DFT results

Crystal & Symmetry & Method & V/N [Å³/atom] & experiment \\
\hline
Ba2SiTe4 & P21/m & r2SCAN+rVV10 & 37.1 & - \\
tetragonal LiScSb & P4/nmm, #129 & r2SCAN & 21.0 & - \\
Sr4Cu2O7 & P21/c & r2SCAN+U+rVV10 & 13.7 & - \\
cubic ThSi & Fm-3m, #225 & r2SCAN & 27.7 & ThSi (Pnma): volume 24.08 Å³/atom (diffraction) \\
trigonal Ti3Tc2Sn & P-3m1, #164 & r2SCAN & 16.0 & - \\
trigonal CsPr(TeO3)2 & P-3m1, #164 & r2SCAN+rVV10 & 25.8 & - \\
tetragonal VNi15Al4 & P4/mmm, #123 & r2SCAN & 10.9 & - \\
YNiSn & Pnma & r2SCAN & 20.2 & volume 20.30 Å³/atom (diffraction) \\
orthorhombic MgHg2Se3 & Imm2, #44 & r2SCAN+rVV10 & 27.9 & - \\
Tm5Co2Ag & I4/mcm & r2SCAN & 22.1 & - \\
orthorhombic V3Cr2B6 & Cmmm, #65 & r2SCAN & 8.3 & - \\
hexagonal TiGa6 & P6_3/mmc, #194 & r2SCAN & 16.9 & - \\